DFT results

Q: What does DFT-PBE give for CaNiO6Si2 (space group No. 15) (+2% strain along [001], no Poisson relaxation)?
A: The net spin moment is 0.2 μB/atom.

Q: What does DFT (LDA) give for cubic BiK3?
A: The wavenumber of the lowest-lying optical phonon at the Brillouin zone centre (negative if imaginary) is 61.13 1/cm.

Task: estimate the DFT-PBEsol result for HfSnO4 (space group Pmmn) (at 8 GPa).
Answer: calculated Eg 2.2 eV

Q: What does PET-MAD-S 1.6 (machine-learned potential) give for Al2As3Ga (space group No. 63) (4 GPa)?
A: The V/N is 21 Å³ per atom.

Q: What does DFT (LDA) give for AlCu (space group No. 221) (remark: doubtful: it includes the strain energy of another functional's geometry)?
A: The relative energy E_rel (reference: P-1 structure) is 77.57 meV/atom.

Task: estimate the DFT-PBE result for O4PdSe (space group No. 15).
Answer: effective mass of electrons 1.70 m_0

Q: What does HSE06@PBE give for ClCs3I3Rb (space group No. 166) ((10-10) biaxial strain, ε = -2%)?
A: The calculated Eg is 4.7 eV.

Task: estimate the PBE+D4 result for AlAsIn5P5 (space group No. 156) (uniaxial strain ∥ [1-100]: +2.4%).
Answer: harmonic mean of the directional hole effective masses 0.138 m_0

Task: estimate the DFT-PBEsol result for KN3 (space group P4/mmm) (on the lattice of RbN3) (remark: doubtful).
Answer: harmonic mean of the directional hole effective masses 2.297 m_0

Q: What does DFT-PBEsol give for ordered TaSi1.5Ge0.5 (space group No. 38)?
A: The ΔEf is -0.4 eV/atom.

Task: estimate the DFT-PBE result for Br3Cl3LaY (space group No. 174) ((0001) biaxial strain, ε = +2.25%).
Answer: out-of-plane strain ε⊥ for the (0001) orientation -2.055 %

Measurements on B2Mg2O5 (P-1) find a volume of 9.52 Å³/atom (296 K, diffraction).
Task: estimate the DFT-PBE result for B2Mg2O5 (space group No. 2).
Answer: V/N 10 Å³ per atom